Computed values

triclinic Mn₂Ti₈ZrHf [P1̄, triclinic] | r2SCAN | formation energy: 0.0 eV/atom
FeSi2 [Fm-3m], +3.6% biaxial strain in the (001) plane | PET-OMat-S (machine-learned potential) | lowest optical phonon at the zone centre (negative if imaginary): 262.3 cm⁻¹
trigonal TaSnVS₆ [P3m1, trigonal] | rVV10 | lowest optical phonon at the zone centre (negative if imaginary): -117.5 cm⁻¹
tetragonal B₇N₅P₂ [I4̄m2, tetragonal], external pressure of 5 GPa | GFN1-xTB (tight binding) | calculated band gap: 2.6 eV
monoclinic Sn₂TiZr₄Hf [C2/m, monoclinic] | PBEsol | bulk modulus: 112 GPa
CoNi2CuAl4 [Pmmm] | r2SCAN+rVV10 | density of states within about 0.2 eV of the Fermi level: 0.461 states/eV per atom
orthorhombic PbSi₄C [Imm2, orthorhombic], uniaxial strain ε = -1.2% along [010] | mBEEF | volume: 19 Å³/atom
CdZnSSe [P3m1], -0.8% biaxial strain in the (0001) plane | HSE06 | calculated band gap: 2.2 eV [experiment: Cd0.5Zn0.5S0.5Se0.5 (wurtzite, P63mc): band gap 2.45 eV (film, 300 K, optical transmission)]
rhombohedral Sn₂HfS₆ [R3̄, rhombohedral] | RS-DDH | calculated band gap: 1.6 eV
monoclinic Ga₂CdBa₂O₆ [C2/m, monoclinic] | PBEsol | lowest optical phonon at the zone centre (negative if imaginary): -72.98 cm⁻¹ | mean electronic relative permittivity: 4.440 | long-wavelength refractive index (mean over directions): 2.107
cubic FeNbP [F4̄3m, cubic] | revTPSS | calculated smallest direct gap: 1.356 eV
tetragonal LiCsSe [P4/nmm, tetragonal] | PBEsol (remark: without LO-TO splitting) | highest zone-center phonon: 349 cm-1
cubic Nb₆GePt [Pm3̄, cubic] | LAK (remark: doubtful: the average over energy may be far from the value at the Fermi level itself, and can even change the other way) | density of states within about 0.2 eV of the Fermi level: 1.470 states/eV per atom
tetragonal Ru₂Sc₃Mg [P4/mmm, tetragonal] | SCAN | volume: 19 Å³/atom
Zr4CN3 [Pmmm] | PBEsol | formation energy: -1.7 eV/atom
Li2SrTiO4 [I-42m] | MACE-MPA-0 (machine-learned potential) | shear modulus (Hill average): 37.74 GPa | Young's modulus (Hill average): 97.36 GPa | elastic constant C11: 168.8 GPa | elastic constant C12: 49.42 GPa | elastic constant C13: 50.58 GPa | elastic constant C33: 88.37 GPa
trigonal Mo₃TiS₅Te₃ [P3m1, trigonal] | rVV10 | formation energy: -0.7 eV/atom
rhombohedral Zn₂ScSbO₆ [R3, rhombohedral], uniaxial ε_[0001] = +3.6%, ε_⊥ = 0 | r2SCAN (remark: without LO-TO splitting) | highest zone-center phonon: 689 cm-1
rhombohedral CaMgO₂ [R3̄m, rhombohedral] | LDA (remark: without LO-TO splitting) | highest zone-center phonon: 528 cm-1
cubic Ca₃PBr₃ [Pm3̄m, cubic] | PBEsol | static dielectric constant: 11
monoclinic Cd₂Si₂PSbAs₂ [C2, monoclinic] | SG4 | formation energy: 0.0 eV/atom
Ti2RhN [R-3m] | PET-OMat-S (machine-learned potential) | lowest optical phonon at the zone centre (negative if imaginary): 101.0 cm⁻¹
tetragonal K₂SCl₄ [I4/mmm, tetragonal] | HSE06 | lowest optical phonon at the zone centre (negative if imaginary): 55.27 cm⁻¹
rhombohedral AlAgS₂ [R3̄m, rhombohedral] | DD-RSH-CAM | calculated band gap: 2.9 eV [experiment: AlAgS2 (I-42d): band gap 3.13 eV (single crystal, room-temperature gap)]